Simulation summary

Within DSH, AgAlS2 (silver aluminum sulfide) (No. 194) is found to have a computed electronic band gap of 3.01 eV. Experiment gives AgAlS2 (chalcopyrite, I-42d) a band gap of 3.13 eV.
V2SnWS8 (Pmm2) was studied in rVV10, where its E_f equals -0.67 eV atom⁻¹.
Al3NiPtCoZr3 (No. 174) was studied in MACE-MPA-0 (machine-learned potential), where its Hill-averaged shear modulus GH equals 50.15 GPa, its VRH-averaged elastic modulus E equals 134.2 GPa, its elastic stiffness coefficient c11 equals 199.3 GPa, its elastic stiffness coefficient c12 equals 88.45 GPa, its elastic stiffness coefficient c13 equals 126.2 GPa and its elastic stiffness coefficient c33 equals 159.3 GPa.
Within PET-MAD-S 1.6 (machine-learned potential), Li2LuYSe4 (P2/m) is found to have a Hill-averaged shear modulus GH of 28.69 GPa, a VRH-averaged elastic modulus E of 70.74 GPa, a ν (Hill average) of 0.233, a vL (polycrystal) of 3.885 km/s, a transverse elastic wave velocity in the polycrystal of 2.292 km/s and a Debye temperature from elastic constants of 267.6 K.
ordered Mg0.5Zn0.5O (No. 160) (biaxially strained by +1% in the (0001) plane) was studied in HSE06@PBE, where its computed electronic band gap equals 3.43 eV. Experiment gives Mg0.5Zn0.5O (alloy, P63mc) a band gap of 4.5 eV (film).
the Ti-W-Mo-Ir compound TiWMoIr (No. 216) was studied in PET-OMat-S (machine-learned potential) (remark: without LO-TO splitting), where its highest optical phonon frequency at Γ equals 238 cm⁻¹.
NbWO4 (P2/m) was studied in rVV10, where its average volume per atom equals 12.4 Å³/atom.
InAlN2 (P3m1) (at 2.5 GPa) was studied in hybrid DFT (HSE06), where its computed electronic band gap equals 2.22 eV. In experiments on Al0.5In0.5N (alloy, wurtzite, P63mc), the optical gap is 2.56 eV (film, sputtered on sapphire, degenerate n-type 10^20-10^21 cm-3, Burstein-Moss shifted).
Within DFT (PBEsol), Ba2LaNbO6 (barium lanthanum niobium oxide) (No. 148) is found to have a computed electronic band gap of 3.23 eV.
Within r²SCAN+SOC, Zr3VC4 (zirconium vanadium carbide) (No. 65) (same cell size and shape as Zr3TaC4) is found to have an average DOS within approximately ±0.2 eV of the Fermi level of 0.349 states/eV per atom.
Within rVV10, alpha-O (C2/m) is found to have a D_calc of 1.573 g/cm³ and an angle β between the conventional lattice vectors a and c of 113.0 deg. In the lab, it shows a density of 1538 kg/m³, or 1.538 g/cm³ (α).
the Ti-Ir compound Ti2Ir (No. 140) was studied in r²SCAN+SOC, where its E_f equals -0.64 eV atom⁻¹.
Within DFT (r2SCAN), BaNiSn2Ge (barium nickel tin germanide) (No. 107) (same cell size and shape as SrNiSn2Ge) is found to have an electrical resistivity at 300 K of 23.1 μΩ·cm.
CaAuAs (calcium gold arsenide) (No. 186) was studied in mBEEF (remark: doubtful), where its average volume per atom equals 22.5 Å³/atom.
Within r²SCAN+D3(BJ)-ATM, LiRb2AsF6 (No. 225) (remark: without LO-TO splitting) is found to have a highest optical phonon frequency at Γ of 473 cm⁻¹.
chalcopyrite InCuS2 (biaxially strained by +3% in the (001) plane) was studied in SOGGA, where its energy relative to the unstrained structure equals 7.534 meV/atom and its average in-plane normal stress (+ tensile, − compressive) equals 1.969 GPa.
Within MACE-MPA-0 (machine-learned potential), Ca2SrZr2O7 (calcium strontium zirconium oxide) (No. 139) is found to have an average volume per atom of 14.8 Å³/atom.
AgMnInTe3 (silver manganese indium telluride) (No. 1) was studied in r²SCANh, where its computed electronic band gap equals 1.36 eV.
Within r²SCAN+D3(BJ), Ta2NbMoS8 (tantalum niobium molybdenum sulfide) (No. 25) is found to have an average DOS within approximately ±0.4 eV of the Fermi level of 0.511 states/eV per atom.
Within DFT (r2SCAN), Ba2SrO3 (barium strontium oxide) (No. 71) (under uniaxial strain of -1.5% in the [010] direction) is found to have a static k value of 41.0.
Within DFT (PBEsol), Hf2CSn MAX phase (under +2.25% shear between [1-100] and [0001]) is found to have a lowest optical phonon frequency at Γ (imaginary shown as negative) of 52.00 cm⁻¹.
the Ru-Ir-Ni-Al compound Ru2IrNi2Al5 (No. 99) (under uniaxial strain of +1.5% in the [100] direction) was studied in DFT (PBEsol), where its average volume per atom equals 12.7 Å³/atom.
Within hybrid DFT (HSE06), Ta3C2 (P4/mbm) is found to have a computed electronic band gap of 0.00 eV.
Within DFT (r2SCAN), AuCd-type PtMo (biaxially strained by -0.8% in the (010) plane) is found to have a lattice parameter a of 4.440 angstrom, a unit cell dimension b of 2.742 angstrom, a lattice parameter c of 4.915 angstrom, a D_calc of 16.15 g/cm³, a mean NN distance of 2.739 angstrom and a shortest Pt–X distance (X in the first shell) of 2.742 angstrom. When PtMo (Pmma) is measured, a = 4.475, b = 2.729, c = 4.914 Å (on the paper's own axes). When unstrained PtMo (phase not stated) is measured, the density is 15.7 g/cm³ (approximate).